Simulation summary

formula & symmetry & case & theory & remark & result & expt. \\
\hline
Sr3Ca3As4P2 & P-62m & - & TM & doubtful: the gap is so narrow that the bands may be inverted & mh* (harmonic average over directions) 0.525 m₀ & - \\
Al4NAs2P & R3m & - & r²SCAN & without LO-TO splitting & highest phonon wavenumber at q = 0 (without LO–TO splitting) 697 1/cm & - \\
ordered TiPtSn0.5Si0.5 & R3m & - & PBE0 & - & computed electronic band gap 2.06 eV & - \\
Tl2TeSeO6F2 & Pm & - & PBE0 & - & computed electronic band gap 3.34 eV & - \\
tetragonal strontium hafnium oxide & I4/mcm & +0.75% biaxial strain in the (110) plane & GGA-PBEsol & - & εs 40.9 & unstrained SrHfO3 (orthorhombic perovskite, Pnma): static permittivity = 26.2 (300 K, parallel-plate capacitance) \\
NbOCl2Br & C2/m & at 2 GPa & HSE06+D3(BJ) & - & mean atomic volume 21.4 Å³/atom & - \\
TaNbCu3Al3 & P4mm & -1.5% biaxial strain in the (001) plane & r²SCAN & - & computed electronic band gap 0.00 eV & - \\
AgLi2AsS4 & I-42m & - & GGA-PBEsol & - & computed minimum direct band gap 1.592 eV & - \\
Li2RaSiS4 & I-42m & - & GGA-PBEsol & - & εs 9.0 & - \\
ordered Ba0.5Ca0.5Se & P6_3/mmc & - & HSE & - & lowest zone-centre optic mode frequency (negative when imaginary) 51.86 1/cm & - \\
iron diantimonide (FeSb2) & Pnnm & - & LDA & - & computed electronic band gap 0.00 eV & band gap = 0.05 eV \\
mercuric selenide (HgSe) & P4_2/mnm & on the lattice of HgS & HSEsol & - & computed electronic band gap 0.00 eV & unstrained HgSe (F-43m): band gap = 0.0 eV (zero-gap material) \\
MgO & P3m1 & - & HSE & - & mean atomic volume 11.9 Å³/atom & MgO (Fm-3m): volume = 9.35 Å³/atom (300 K, diffraction) \\
Ti2Sn3S4Se6 & P3m1 & on the lattice of Hf2Sn3S4Se6 & r2SCAN+D3(BJ) & - & lowest zone-centre optic mode frequency (negative when imaginary) -86.86 1/cm & - \\
Ca2Cd2AsS2Cl & Imm2 & - & PET-MAD-S 1.6 (machine-learned potential) & - & lowest zone-centre optic mode frequency (negative when imaginary) -28.66 1/cm & - \\
AlSiP & P3m1 & -3% uniaxial strain along [0001] & PBEsol on HSE06 bands+SOC & - & 300 K electron mobility averaged over x, y and z 489.9 cm2/V·s; μe along the stress axis at 300 K 305.0 cm2/V·s; average electron mobility perpendicular to the stress at 300 K 582.4 cm2/V·s & - \\